Simulation summary

We ran r2SCAN on Pd2HgCd [I4/mmm] and found that its enthalpy of formation is -0.35 eV per atom.

We ran r2SCAN on Na₆Mg₂Bi₃Sb₄ [No. 129] and found that its cell volume per atom is 27.9 Å³/atom.

We ran DD-r2SCANH with spin-orbit coupling on Ba₂WO₅ [No. 99] and found that its theoretical band gap E_g is 5.72 eV. In experiments on Ba2WO5 (Pnma), the band gap is 3.9 eV (powder, UV-vis diffuse reflectance).

We ran r2SCAN on Cd(OH)Br [Pnma] and found that its enthalpy of formation is -1.16 eV per atom.

When Na₃Ag₃As₂ [No. 166] is calculated with PBE, the net spin moment is 0.00 Bohr magnetons per atom.

We ran Boltzmann equation in PET-MAD, on a structure that the potential relaxed and DFT didn't on scandium(III) phosphate [No. 141] (temperature: 300, grain: 20) and found that its wave-like tunneling fraction of κ_L at 300 K from the Boltzmann transport equation with a machine learning potential is 4 %, its proportion of heat-carrying phonon scattering due to 4-phonon interactions at 300 K (Peierls-Boltzmann equation, machine-learning force field) is 8 %, its phonon MFP at 50% of cumulative κ_L at 300 K from the Boltzmann transport equation with an MLIP is 25.5 nm and its mean LTC in 20 nm grains at 300 K from Boltzmann transport calculations using a machine-learned force field is 6.81 W m⁻¹ K⁻¹.

We ran r2SCAN with independent particles and r2SCAN's gap, at long wavelengths on Rb₂AlBiH₂ [No. 44] (gap: own, wavelength: 589, thickness: 500) and found that its n(0) (IPA) is 2.45 and its static birefringence Δn (IPA) is 0.516.

When YTcB2 [Pnma] is calculated with PBEsol, the average linear CTE at 300 K from full quasi-harmonic PBEsol calculations is 6.5 10⁻⁶/K and the fraction of the positive thermal expansion canceled by negative-Grüneisen modes at 300 K (PBEsol) is 0.0 %.

We ran r2SCAN, averaged at 300 K on TlSbO₃ [No. 148] and found that its avg. m_h* is 0.88 m_e.

We ran LDA on PbI2 [P-3m1] and found that its total (electronic + ionic) dielectric constant is 16.9. When PbI2 (P-3m1) is measured, the static permittivity is 21 (298 K).

When KLiTiO₃ [No. 15] is calculated with HSE06, of the electrons alone, at long wavelengths, the refractive index anisotropy (Δn) is 0.189 and the optical index n is 1.785.

We ran r2SCAN on CaPtIn₂ [No. 63] and found that its theoretical band gap E_g is 0.00 eV. In the lab, CaPtIn2 (Cmcm) shows a band gap of 0 eV (metallic, no gap).

We ran HSE06 on RbCaSb [No. 129] and found that its cell volume per atom is 41.3 Å³/atom.

When alpha-titanium nitride bromide [No. 59] is calculated with r2SCAN, the total (electronic + ionic) dielectric constant is 37.7.

We ran r2SCAN on KLa₂CuTeS₃ [No. 63] and found that its density is 4.49 g/cm3, its energy above the convex hull of competing phases is 27 meV/atom and its atomization energy per atom is 4.79 eV per atom.

We ran r2SCAN on CeOs₄P₁₂ [No. 204] and found that its enthalpy of formation is -0.72 eV per atom.

We ran r2SCAN on monoclinic yttrium sesquioxide [No. 12] and found that its net spin moment is 0.00 Bohr magnetons per atom.

When ZrAuIn [F-43m] is calculated with r2SCAN, the high-frequency dielectric constant ε_∞ is 20.73, the lowest zone-centre optical mode frequency is 154 1/cm and the frequency of the highest phonon mode is 185 1/cm.

When AgSb₂Se₃Cl [No. 12] is calculated with r2SCAN+rVV10, the cell volume per atom is 26.6 Å³/atom.

We ran PBEsol, Reuss's bound at 300 K on Cs2KVF6 [Fm-3m] and found that its PBEsol Reuss bulk modulus K_R at 300 K is 32 GPa.

When AgAlCl₅ [No. 82] is calculated with r2SCAN+rVV10, the enthalpy of formation is -1.26 eV per atom.

When strontium disulfide [No. 140] is calculated with a calculation of effective masses (r2SCAN on HSE06+D3's structure, without spin-orbit coupling), the hole effective mass in the lightest direction is 0.38 m_e, the maximum eigenvalue of the hole effective-mass tensor is 2.25 m_e, the VB1–VB2 splitting at the VBM is 1.29 eV, the smallest splitting between the lowest and next conduction bands near the conduction band minimum is 0.51 eV and the minimum energy spacing between the highest and second-highest valence bands near the band edge is 1.18 eV.

When strontium fluoride iodide [No. 194] is calculated with r2SCAN, the net spin moment is 0.00 Bohr magnetons per atom.

When Re2Ga3Ge [P4mm] is calculated with PBE, the cell volume per atom is 14.8 Å³/atom.

We ran rev-vdW-DF2 on Cu3InCl6 [P31m] and found that its density is 3.66 g/cm3 and its energy above the convex hull of competing phases is 76 meV/atom.

When Mg₄P₂Te [No. 166] is calculated with HSE06, the theoretical direct gap E_g^dir is 2.51 eV, the density is 3.20 g/cm3 and the energy above the convex hull of competing phases is 42 meV/atom.

We ran r2SCAN on CaHfMnH₆ [No. 216] and found that its largest site-resolved magnetic moment is 0.38 μB, its saturation magnetization is 0.13 T, its magnitude of the spin polarization at the Fermi level is 65 % and its E(lowest non-FM order) − E(FM) is 53.3 meV per magnetic atom.

When MgHfWO₆ [No. 149] is calculated with r2SCAN, the cell volume per atom is 11.3 Å³/atom.

When KSbTe₂ [No. 227] is calculated with HSE06, the theoretical band gap E_g is 1.37 eV.

We ran isotropic Eliashberg theory in PBEsol on PtTi₃N₂ [No. 194] and found that its T_c (isotropic Migdal–Eliashberg) is 0.7 K.

We ran r2SCAN+rVV10 on Sr₁₀As₉ [No. 166] and found that its enthalpy of formation is -1.24 eV per atom.

We ran r2SCAN on HfZrGe [No. 139] and found that its density is 9.61 g/cm3, its atomization energy per atom is 5.99 eV per atom and its density of states at the Fermi level is 0.612 per eV per atom.